First-principles data

## YCu3As2 (P-3m1, trigonal), on the lattice of YCu3P2
DFT-PBEsol results
N(E) within ~0.2 eV of E_F: 0.091 states/eV per atom

## InAlTe3 (P2_1/m, monoclinic)
DFT-PBEsol results
direction-averaged hole mass m_h (harmonic mean): 0.504 m_0
Hill-averaged shear modulus G_H: 6.77 GPa
polycrystalline Young's modulus (Hill): 17.60 GPa
isotropic Poisson ratio (VRH): 0.299
longitudinal sound speed in the polycrystalline material: 2.159 km/s

## TiHfAu (P-3m1, trigonal)
DFT-PBEsol results
incompressibility: 139 GPa

## LiGaSe2 (P-4m2)
DFT-PBEsol results
lowest q = 0 optical phonon frequency ν_opt (minus sign if imaginary): 72.86 cm⁻¹
lattice thermal conductivity at 300 K, averaged over x, y and z: 14.61 W m⁻¹ K⁻¹
lattice thermal conductivity perpendicular to the c axis at 300 K: 18.38 W m⁻¹ K⁻¹
κ_ph ∥ c at 300 K: 7.081 W m⁻¹ K⁻¹
orientation-averaged phonon thermal conductivity at 300 K for isotopically pure material: 15.34 W m⁻¹ K⁻¹

## Tl2Ga2S3Se (Cm, monoclinic)
r²SCAN+rVV10 results
direction-averaged hole mass m_h (harmonic mean): 0.653 m_0

## VTaGe4 (C2/m, monoclinic), at 10 GPa
DFT-r2SCAN results
unit-cell edge length a: 8.813 angstrom
lattice parameter b: 3.254 angstrom
lattice constant c: 6.515 angstrom
theoretical density: 9.992 g cm⁻³
⟨d_NN⟩: 2.635 angstrom
shortest center-to-vertex distance in the Ge coordination polyhedron: 2.621 angstrom

## RbNaTeCl6 (P312, trigonal), -1.2% uniaxial strain along [1-100]
r²SCAN+D3(BJ) results
average volume per atom: 32 Å3/atom

## ZrMo3CN3 (P3m1, trigonal)
DFT-r2SCAN results
N(E) within ~0.2 eV of E_F: 0.368 states/eV per atom

## BaAuZn2 (R3m, rhombohedral)
DFT-r2SCAN results
N(E) within ~0.2 eV of E_F: 0.506 states/eV per atom
mean Fermi velocity ⟨v_F⟩: 5.999 10⁵ m/s
directionally averaged bare plasma frequency: 5.038 eV
in-plane Drude plasma frequency: 5.854 eV
Drude plasma frequency for light polarized along c: 2.756 eV
directionally averaged resistivity–mean free path product: 15.74 10⁻¹⁶ Ω m²

## MoAgZn2 (P4/mmm)
DFT-HSE06 results
theoretical E_gap: 0.0 eV

## LiNbSe3 (R3c, rhombohedral)
DFT-r2SCAN results
remark: without LO-TO splitting
top zone-centre optical mode: 310 cm⁻¹

## La2Ni3Ge (P-6m2, hexagonal)
DFT-PBEsol results
lowest q = 0 optical phonon frequency ν_opt (minus sign if imaginary): 76.67 cm⁻¹
e-ph resistivity at 300 K (I ∥ ab): 31.81 micro-ohm cm
300 K lattice-scattering resistivity along c: 65.36 micro-ohm cm
total EPC strength λ: 0.272
electron mean free path λ (300 K): 5.648 nm

## Zn3CdAs4O14 (P1, triclinic)
MACE-MPA-0 (machine-learned potential) results
ΔE_f: -1.4 eV per atom

## CrSbF6 (R-3)
PBEsol0 results
C44: 31.25 GPa
largest local spin magnetic moment μ_spin: 2.573 μ_B
isotropic Poisson ratio (VRH): -0.054
longitudinal sound speed in the polycrystalline material: 3.069 km/s
polycrystalline transverse sound velocity: 2.225 km/s
Debye temperature (elastic): 286.9 K

## HfWO5 (Amm2, orthorhombic)
DFT-r2SCAN results
remark: doubtful: the gap is so narrow that the bands may be inverted
average electron effective mass: 0.31 m_0

## TiSnS3Se (Pm), at 8 GPa
rVV10 results
lowest q = 0 optical phonon frequency ν_opt (minus sign if imaginary): 63.71 cm⁻¹

## zinc-blende ZnSe (F-43m, cubic), +4.5% uniaxial strain along [110]
Stillinger-Weber (force field) results
E_strain: 11.89 meV/atom
uniaxial tensile stress (negative in compression): 3.932 GPa

## Cu (R-3m)
PET-OMAD-S (machine-learned potential) results
Debye temperature (elastic): 355.2 K
measured: Cu (Fm-3m): Debye temperature 343 K (calorimetric, low temperature)

## GaAl2N3 (P31m, trigonal)
DD-r²SCANH results
theoretical direct gap E_g,dir: 5.613 eV
measured: GaAl2N3 (alloy, P63mc): band gap 4.87 eV (film, optical transmittance and reflectance)

## Hf4CO (P2/m, monoclinic)
DFT-r2SCAN results
N(E) within ~0.2 eV of E_F: 0.666 states/eV per atom
Hill-averaged shear modulus G_H: 99.70 GPa
polycrystalline Young's modulus (Hill): 250.8 GPa
isotropic Poisson ratio (VRH): 0.258
longitudinal sound speed in the polycrystalline material: 4.847 km/s
polycrystalline transverse sound velocity: 2.770 km/s

## hexagonal diamond elemental tin, -1.5% biaxial strain in the (0001) plane, other dimensions held
WC results
remark: without LO-TO splitting
top zone-centre optical mode: 200 cm⁻¹
measured: Sn (β-Sn, I41/amd): highest zone-centre phonon 126.6 cm⁻¹ (Γ5 mode, zero-pressure value of fit to pressure data, Raman spectroscopy)

## ZrMoN (P4/nmm, tetragonal)
DFT-PBEsol results
remark: without LO-TO splitting
top zone-centre optical mode: 566 cm⁻¹

## LaLuPt2 (Amm2, orthorhombic)
r²SCAN+SOC results
N(E) within ~0.2 eV of E_F: 0.583 states/eV per atom
mean Fermi velocity ⟨v_F⟩: 4.610 10⁵ m/s

## magnesium tin nitride (I4_1/amd, tetragonal)
DFT-r2SCAN results
average volume per atom: 11 Å3/atom

## Cu3TaSe2Te2 (Cmm2, orthorhombic)
GW (G₀W₀@r²SCAN) results
theoretical E_gap: 2.0 eV

## YScZn2 (Fm-3m, cubic)
PET-OMat-S (machine-learned potential) results
average volume per atom: 21 Å3/atom

## Zr3Pt4As4 (I-42m, tetragonal)
DFT-PBEsol results
ΔE_f: -0.8 eV per atom

## IrAlS (Pmn2_1, orthorhombic)
DFT-r2SCAN results
theoretical density: 8.540 g cm⁻³
⟨d_NN⟩: 2.349 angstrom
unit-cell edge length a: 2.920 angstrom
lattice parameter b: 5.431 angstrom
lattice constant c: 6.162 angstrom
average nearest-neighbor distance at the 6-coordinate Al site: 2.637 angstrom

## ordered SrAs0.25P2.75 (P1, triclinic), on the lattice of Ba4AsP11
DFT-HSE06 results
theoretical direct gap E_g,dir: 2.171 eV

## yttrium(III) nitride (P6_3/mmc, hexagonal), +1.5% shear strain between [1-100] and [11-20]
DFT-PBEsol results
remark: without LO-TO splitting
top zone-centre optical mode: 438 cm⁻¹

## ordered Hf0.8Zr0.2 (I4/m, tetragonal)
HISS results
theoretical E_gap: 0.0 eV

## IrPS (P2_13, cubic)
r²SCAN0 results
theoretical E_gap: 3.6 eV